Computed values

According to r²SCAN, CrMoSb<sub>4</sub> in #8 has a volume per atom of 21.9 Å3/atom.
At the r²SCAN50 level, AlIn<sub>4</sub>P<sub>3</sub>Sb<sub>2</sub> in #44 shows a volume per atom of 27.1 Å3/atom.
According to GGA-PBEsol, CoCr<sub>3</sub> in #63 (remark: doubtful) has a volume per atom of 11.1 Å3/atom.
According to r²SCAN, Zn2SiSe4 in Fd-3m has a volume per atom of 21.1 Å3/atom.
According to HSE, NiTiSi<sub>2</sub> in #63 has a volume per atom of 13.4 Å3/atom.
According to WC, Ru<sub>3</sub>CrLa<sub>2</sub>P<sub>4</sub> in #115 has a volume per atom of 16.6 Å3/atom.
At the HSE level, AuSi<sub>4</sub>As<sub>2</sub> in #12 shows a volume per atom of 19.1 Å3/atom.
At the HSE06+D3 level, C<sub>2</sub>Cl<sub>2</sub>FNS in #19 (+1.2% biaxial strain parallel to (001)) shows a volume per atom of 21.2 Å3/atom. When unstrained C2Cl2FNS (P212121) is measured, the volume is 20.56 Å³/atom (193 K, diffraction).
According to r²SCAN, Ca2LuPt7P3 in I-4m2 has a volume per atom of 17.3 Å3/atom.
According to r²SCAN, ZnCu<sub>4</sub>Hf in #216 has a volume per atom of 13.5 Å3/atom.
At the HSE level, Sr<sub>4</sub>SeTe<sub>3</sub> in #65 (uniaxial strain ε = -1.2% along [100]) shows a volume per atom of 35.6 Å3/atom.
At the MACE-MPA-0 (machine-learned potential) level, VNbLaSi<sub>2</sub>C in #123 (pressurized to 15 GPa) shows a volume per atom of 15.4 Å3/atom.
At the r²SCAN level, CoZrGe in #62 (-0.5% biaxial strain parallel to (001)) shows a volume per atom of 15.3 Å3/atom.
According to GGA-PBEsol, Au4Ag3CdIn in P1 has a volume per atom of 17.5 Å3/atom.
At the PET-OMat-S (machine-learned potential) level, Al<sub>2</sub>InP<sub>3</sub> in #12 (pressurized to 1.5 GPa) shows a volume per atom of 22.5 Å3/atom.
At the SevenNet-0 (machine-learned potential) level, LiNbO3-type zinc metastannate shows a volume per atom of 11.8 Å3/atom.
According to LDA, GeBi<sub>2</sub>Sb<sub>2</sub>Te<sub>7</sub> in #164 (uniaxial strain ε = -0.75% along [11-20]) has a volume per atom of 31.0 Å3/atom.
According to WC, TeO3 in P6322 has a volume per atom of 11.0 Å3/atom. In the lab, TeO3 (R-3c) shows a volume of 11.35 Å³/atom (diffraction).
At the r²SCAN level, tin dioxide in #227 shows a volume per atom of 14.9 Å3/atom. Measurements on SnO2 (P42/mnm) find a volume of 11.97 Å³/atom (diffraction).
At the EAM (force field) level, NiPt2Cu3 in Pmmm shows a volume per atom of 12.2 Å3/atom.
According to GGA-PBEsol, Zr<sub>4</sub>HfCN<sub>4</sub> in #160 (uniaxial strain ε = +1% along [1-100]) has a volume per atom of 12.0 Å3/atom.
According to GGA-PBEsol, Au<sub>2</sub>YAl in #225 has a volume per atom of 19.1 Å3/atom.
At the rVV10 level, C<sub>6</sub>Al<sub>2</sub>Cl<sub>10</sub>N<sub>2</sub>S<sub>4</sub> in #2 (pressurized to 6 GPa) shows a volume per atom of 17.4 Å3/atom. Measurements on C6Al2Cl10N2S4 (P-1) at ambient pressure find a volume of 22.63 Å³/atom (293 K, diffraction).
At the optB86b-vdW level, AgCu<sub>4</sub>Ir in #156 shows a volume per atom of 13.3 Å3/atom.